DFT-PBE gives the (110) surface of SiGe (C2/c) (9.9 Å film, hydrogen-capped) an ionization energy of 4.76 eV.
DFT-PBE gives the (001) surface plane of rock salt calcium sulfide (Fm-3m, no. 225) (14.1 Å thick film) an ionization energy of 4.87 eV.
HSE06@PBE predicts that the (11-20) surface of wurtzite ZnS (P63mc) (7.7 Å film) has an ionization energy of 7.02 eV. When ZnS (phase not stated) is measured, the ionisation energy is 7.5 eV.
HSE06@PBE predicts that the (010) surface of Ge2SiN4 (P21/m) (4.5 Å film) has an ionization energy of 6.82 eV.
DFT-PBE gives the (010) surface plane of monoclinic ordered Cd0.6Zn0.4S (Cm, no. 8) (4.0 Å thick film) an ionization energy of 6.03 eV.
DFT-PBEsol gives the (110) surface of HfSiO4 (I41/amd) (9.3 Å film) an ionization energy of 7.92 eV.
revPBE gives a sheet of ZrSn2S6 an ionization energy of 6.58 eV.
HSE06@PBE predicts that the (110) surface plane of zinc blende gallium arsenide (F-43m, no. 216) (16.0 Å thick film) has an ionization energy of 5.25 eV. When the (110) surface of GaAs (F-43m) is measured, the ionisation energy is 5.56 eV ((110) face).
DFT-PBE gives the (100) surface of θ-Al2O3 (C2/m) (17.4 Å film) an ionization energy of 6.82 eV.
DFT-PBEsol gives the (010) surface plane of monoclinic Ga4AlAs4Sb (Cm, no. 8) (6.1 Å thick film) an ionization energy of 4.99 eV.
DFT-PBEsol gives the (010) surface plane of orthorhombic Cd2ZnS2Se (Imm2, no. 44) (12.1 Å thick film) an ionization energy of 5.72 eV.
PBE0@PBE predicts that the (010) surface plane of orthorhombic Lu2Se3 (lutetium(III) selenide) (Immm, no. 71) (8.3 Å thick film) has an ionization energy of 6.36 eV.
PBE0@PBE gives a sheet of monoclinic ordered ZrS0.5Se1.5 (Cm, no. 8) (number of layers: 2) an ionization energy of 6.54 eV.
DFT-PBEsol gives the (010) surface of brookite TiO2 (Pbca) (13.8 Å film) an ionization energy of 7.78 eV. When TiO2 (anatase, I41/amd) is measured, the ionisation energy is 7.3 eV (valence band maximum relative to vacuum).
DFT (r2SCAN) predicts that the (110) surface plane of zinc blende aluminum antimonide (10.9 Å thick film) has an ionization energy of 5.09 eV. In the lab, it shows an ionisation energy of 5.15 eV (single crystal, (110) face, photoelectric threshold).
DFT-PBE predicts that the (11-20) surface plane of 2H-germanium (6.1-Å-thick slab passivated with hydrogen) has an ionization energy of 4.97 eV.
HSE06@PBE predicts that a sheet of alpha-GeSe (Pnma) (3 layers) has an ionization energy of 4.77 eV. Experiment gives GeSe (orthorhombic (GeS-type, Pnma)) an ionisation energy of 5.47 eV (photoemission).
DFT-PBEsol predicts that the (001) surface of Ti3O5 (Cmcm) (5.0 Å film) has an ionization energy of 4.74 eV.
DFT-PBE gives the (001) surface of orthorhombic LaInO3 (Pnma) (11.5 Å film) an ionization energy of 5.48 eV.
DFT (r2SCAN) predicts that the (11-20) surface plane of rhombohedral ScGaO3 (R3c, no. 161) (7.7 Å thick film) has an ionization energy of 7.01 eV.
DFT-PBE gives a sheet of Al4Ga2Se5S (remark: doubtful) an ionization energy of 5.96 eV.
DFT (r2SCAN) gives the (110) surface plane of cubic cesium hexafluoroaluminate (13.0 Å thick film) an ionization energy of 6.79 eV.
DFT (r2SCAN) gives the (11-20) surface plane of trigonal LiCuClBr (P3m1, no. 156) (5.8 Å thick film) an ionization energy of 5.44 eV.
PBE0@PBE gives a sheet of Mo3TeSe5 (remark: doubtful) an ionization energy of 5.54 eV.